Computed values

formula, symmetry, case, method, result, measured
SnPb4SeTe4, No. 12, +1% axial strain in the [001] direction, HSE06, lattice constant a 15.04 Å; lattice constant b 4.521 Å; lattice constant c 11.22 Å; density 7.710 g/cm³; mean distance to the nearest neighbour 3.151 Å; shortest distance from Sn to its first shell of neighbours 3.176 Å, -
SrMn2Bi2, No. 139, under 0.5 GPa, r²SCAN, lattice constant a 4.391 Å; lattice constant c 14.54 Å; density 7.290 g/cm³; mean distance to the nearest neighbour 2.983 Å; mean distance from the Sr site to its 8 nearest neighbours 3.619 Å, -
NbVO5, Ama2, +2.4% biaxial strain in the (001) plane, r²SCAN, lattice constant a 9.699 Å; lattice constant b 7.912 Å; lattice constant c 7.417 Å; density 2.612 g/cm³; mean distance to the nearest neighbour 1.703 Å; shortest distance from V to its first shell of neighbours 1.702 Å, -
Sr2HfZrP4, P2/m, -, PBEsol, lattice constant a 6.695 Å; lattice constant b 3.860 Å; lattice constant c 7.167 Å; density 5.365 g/cm³; mean distance to the nearest neighbour 2.729 Å; β of the conventional cell 108.1 °, -
WMo2VC4, No. 25, -, r²SCAN, lattice constant a 2.891 Å; lattice constant b 5.568 Å; lattice constant c 5.015 Å; density 9.764 g/cm³; mean distance to the nearest neighbour 2.163 Å, -
TiAg3, No. 194, -2% biaxial strain parallel to (0001), PBEsol, lattice constant a 5.658 Å; lattice constant c 4.682 Å; density 9.504 g/cm³; mean distance to the nearest neighbour 2.818 Å; shortest distance from Ag to its first shell of neighbours 2.814 Å; longest distance from Ag to its first shell of neighbours 2.859 Å, -
Fr2K2OI2, No. 139, -, r²SCAN, lattice constant a 5.551 Å; lattice constant c 19.08 Å; density 4.486 g/cm³; mean distance to the nearest neighbour 3.050 Å, -
HfNb2N, P4/nmm, +3% biaxial strain in the (001) plane, r²SCAN, lattice constant a 3.374 Å; lattice constant c 10.93 Å; density 10.10 g/cm³; mean distance to the nearest neighbour 2.304 Å; longest distance from N to its first shell of neighbours 2.388 Å; strain normal to the (001) plane -2.799 %, -
scheelite-type ZrGeO4, -, under 10 GPa, PBEsol, lattice constant a 4.812 Å; lattice constant c 10.35 Å; density 6.315 g/cm³; mean distance to the nearest neighbour 1.823 Å; shortest distance from Zr to its first shell of neighbours 2.118 Å; longest distance from Zr to its first shell of neighbours 2.216 Å, "ZrGeO4 (I41/a) at ambient pressure: a = 4.866, c = 10.55 Å"
NbPd2Al3, No. 123, -, r²SCAN, lattice constant a 2.961 Å; lattice constant c 10.27 Å; density 7.129 g/cm³; mean distance to the nearest neighbour 2.660 Å, -
BaSrPtZn, No. 160, -, r²SCAN, lattice constant a 4.473 Å; lattice constant c 24.50 Å; density 5.696 g/cm³; mean distance to the nearest neighbour 2.937 Å, -
CaAgZnSi2, No. 119, -, r²SCAN, lattice constant a 4.190 Å; lattice constant c 10.48 Å; density 4.865 g/cm³; mean distance to the nearest neighbour 2.583 Å; shortest distance from Ca to its first shell of neighbours 3.180 Å; longest distance from Ca to its first shell of neighbours 3.354 Å, -
VRhSb, No. 216, under 2.5 GPa, r²SCAN, lattice constant a 6.014 Å; density 8.415 g/cm³; mean distance to the nearest neighbour 2.604 Å, -
Nb2Ta, C2/m, -, r²SCAN, lattice constant a 4.668 Å; lattice constant b 4.661 Å; lattice constant c 5.483 Å; density 11.27 g/cm³; mean distance to the nearest neighbour 2.849 Å; β of the conventional cell 115.1 °, -
LaRu2Si2N, No. 139, -, r²SCAN, lattice constant a 4.104 Å; lattice constant c 11.42 Å; density 7.101 g/cm³; mean distance to the nearest neighbour 2.131 Å; shortest distance from Si to its first shell of neighbours 1.735 Å; longest distance from Si to its first shell of neighbours 1.735 Å, -
LiRuF6, P312, +2% biaxial strain in the (11-20) plane, HSE06, lattice constant a 5.015 Å; lattice constant c 4.749 Å; density 3.621 g/cm³; mean distance to the nearest neighbour 1.886 Å; shortest distance from Ru to its first shell of neighbours 1.855 Å; longest distance from Ru to its first shell of neighbours 1.860 Å, -
Rb2TeO2F4, No. 87, -0.8% axial strain in the [001] direction, r²SCAN, lattice constant a 5.937 Å; lattice constant c 9.724 Å; density 3.939 g/cm³; mean distance to the nearest neighbour 2.129 Å; shortest distance from O to its first shell of neighbours 1.806 Å; longest distance from O to its first shell of neighbours 1.806 Å, -
BaMg2N2, No. 164, under 9 GPa, r²SCAN, lattice constant a 3.564 Å; lattice constant c 6.560 Å; density 4.923 g/cm³; mean distance to the nearest neighbour 2.266 Å; shortest distance from Mg to its first shell of neighbours 2.128 Å; longest distance from Mg to its first shell of neighbours 2.165 Å, -
NbCuZn2, No. 123, -, r²SCAN, lattice constant a 2.810 Å; lattice constant c 7.168 Å; density 8.423 g/cm³; mean distance to the nearest neighbour 2.603 Å, -
Eu2O2Se, No. 164, -2% axial strain in the [11-20] direction, PBEsol, lattice constant a 3.874 Å; lattice constant c 6.970 Å; density 7.721 g/cm³; mean distance to the nearest neighbour 2.429 Å; shortest distance from Eu to its first shell of neighbours 2.285 Å; longest distance from Eu to its first shell of neighbours 2.332 Å, "unstrained Eu2O2Se (P-3m1): a = 3.902 Å (single crystal, 100 K, single-crystal X-ray diffraction)"
Mg2SnPbS2Se2, Cm, +2% uniaxial strain along [001], r²SCAN, lattice constant a 13.80 Å; lattice constant b 3.951 Å; lattice constant c 6.927 Å; density 5.299 g/cm³; mean distance to the nearest neighbour 2.700 Å; shortest distance from Pb to its first shell of neighbours 2.940 Å, -
CrMoPt4, No. 123, -, r²SCAN, lattice constant a 2.724 Å; lattice constant c 11.80 Å; density 17.62 g/cm³; mean distance to the nearest neighbour 2.667 Å; mean distance from Cr to its 12 nearest neighbours 2.649 Å, -
PrNiB2, No. 38, -, PBEsol, lattice constant a 3.832 Å; lattice constant b 4.920 Å; lattice constant c 5.824 Å; density 6.692 g/cm³; mean distance to the nearest neighbour 1.978 Å, -
AgAlTe2, I-42d, -, r²SCAN, lattice constant a 6.375 Å; lattice constant c 12.10 Å; density 5.269 g/cm³; mean distance to the nearest neighbour 2.676 Å; mean distance from Te to its 4 nearest neighbours 2.717 Å, "a = 6.309, c = 11.85 Å (chalcopyrite, 298 K)"
TiTa2Nb3C3, No. 146, -, r²SCAN, lattice constant a 5.385 Å; lattice constant c 14.87 Å; density 9.668 g/cm³; mean distance to the nearest neighbour 2.174 Å, -
Cd2Zn2S3Se, No. 35, -, HSE06, lattice constant a 8.027 Å; lattice constant b 8.076 Å; lattice constant c 5.773 Å; density 4.710 g/cm³; mean distance to the nearest neighbour 2.428 Å; mean distance from Cd to its 4 nearest neighbours 2.559 Å, -
Cs2KIrH6, Fm-3m, -, r²SCAN, lattice constant a 8.841 Å; density 4.837 g/cm³; mean distance to the nearest neighbour 2.088 Å, -
SnS2, No. 166, -1.6% biaxial strain parallel to (0001), r2SCAN+D3(BJ), lattice constant a 3.601 Å; lattice constant c 54.21 Å; density 4.489 g/cm³; mean distance to the nearest neighbour 2.553 Å; shortest distance from Sn to its first shell of neighbours 2.553 Å; longest distance from Sn to its first shell of neighbours 2.553 Å, "unstrained SnS2 (rhombohedral R-3m): a = 3.64, c = 53 Å; unstrained SnS2 (α): density 4.5 g/cm³"
Ba2MgCdZn2Se6, No. 12, -1.6% biaxial strain parallel to (010), r²SCAN, lattice constant a 13.82 Å; lattice constant b 4.195 Å; lattice constant c 10.52 Å; density 5.531 g/cm³; mean distance to the nearest neighbour 2.645 Å; shortest distance from Zn to its first shell of neighbours 2.422 Å, -
CsTiO6Cl, P312, -, r²SCAN, lattice constant a 4.898 Å; lattice constant c 6.688 Å; density 3.731 g/cm³; mean distance to the nearest neighbour 1.855 Å; shortest distance from Cl to its first shell of neighbours 1.674 Å; longest distance from Cl to its first shell of neighbours 1.674 Å, -
Cd3ZnSe3Te, No. 8, -, HSE06, lattice constant a 16.07 Å; lattice constant b 4.328 Å; lattice constant c 7.532 Å; density 5.498 g/cm³; mean distance to the nearest neighbour 2.597 Å; β of the conventional cell 117.8 °, -
Co4ZrTaSi4, No. 65, -, r²SCAN, lattice constant a 5.167 Å; lattice constant b 9.620 Å; lattice constant c 5.168 Å; density 8.019 g/cm³; mean distance to the nearest neighbour 2.333 Å; shortest distance from Ta to its first shell of neighbours 2.830 Å, -